Calculated properties

compound; symmetry; theory; remark; result; measured
monoclinic Sr4Ru4O11; Pm; r²SCAN; -; "max. atomic moment 1.30 μ_B; magnetization 0.39 T; Fermi-level spin polarization magnitude 95 %; energy of the lowest non-ferromagnetic order relative to the ferromagnetic state 16 meV per magnetic atom"; -
trigonal Pt17MoO36; P-3m1; optB86b-vdW; the magnetic order is undecided; "max. atomic moment 0.98 μ_B; magnetization 0.04 T"; -
TaV3Se8; P-6m2; r2SCAN+rVV10; the magnetic order is undecided; "max. atomic moment 1.08 μ_B; magnetization 0.08 T; Fermi-level spin polarization magnitude 15 %; energy of the lowest non-ferromagnetic order relative to the ferromagnetic state -1 meV per magnetic atom"; -
triclinic Lu17Al6TcO36; P1; r²SCAN; the magnetic order is undecided; "max. atomic moment 1.23 μ_B; magnetization 0.03 T; energy of the lowest non-ferromagnetic order relative to the ferromagnetic state 0.0 meV per magnetic atom"; -
tetragonal Fe3Co4Si; P4/mmm; r²SCAN; -; "max. atomic moment 3.15 μ_B; magnetization 2.03 T; Fermi-level spin polarization magnitude 13 %; energy of the lowest non-ferromagnetic order relative to the ferromagnetic state 193 meV per magnetic atom"; -
tetragonal Ba3V2O7; I4/mmm; r2SCAN+rVV10; the magnetic order is undecided; "max. atomic moment 0.83 μ_B; magnetization 0.14 T; energy of the lowest non-ferromagnetic order relative to the ferromagnetic state 0.0 meV per magnetic atom"; -
CaEuN2; C2/m; r2SCAN+rVV10; -; "max. atomic moment 6.31 μ_B; magnetization 1.11 T; Fermi-level spin polarization magnitude 81 %; energy of the lowest non-ferromagnetic order relative to the ferromagnetic state 16 meV per magnetic atom"; -
CdNi2TeO6; R3; r²SCAN; -; "max. atomic moment 1.62 μ_B; magnetization 0.00 T; energy of the lowest non-ferromagnetic order relative to the ferromagnetic state -50 meV per magnetic atom"; -
Sr2Cu2CoO2S2; I4/mmm; r2SCAN+rVV10; -; "max. atomic moment 2.35 μ_B; magnetization 0.00 T"; ordered moment 3.81 μB (for Co, powder neutron diffraction)
monoclinic DyWO4; P2/c; HSE06+D3; 4f moments left out; "max. atomic moment 0.36 μ_B; magnetization 0.00 T; energy of the lowest non-ferromagnetic order relative to the ferromagnetic state -9 meV per magnetic atom"; -
triclinic NiV11O18; P1; r²SCAN; the magnetic order is undecided; "max. atomic moment 1.51 μ_B; magnetization 0.74 T; Fermi-level spin polarization magnitude 100 %; energy of the lowest non-ferromagnetic order relative to the ferromagnetic state -18 meV per magnetic atom"; -
rhombohedral Ti2Mn3Ge; R-3m; r²SCAN; -; "max. atomic moment 2.68 μ_B; magnetization 0.14 T; Fermi-level spin polarization magnitude 10 %"; -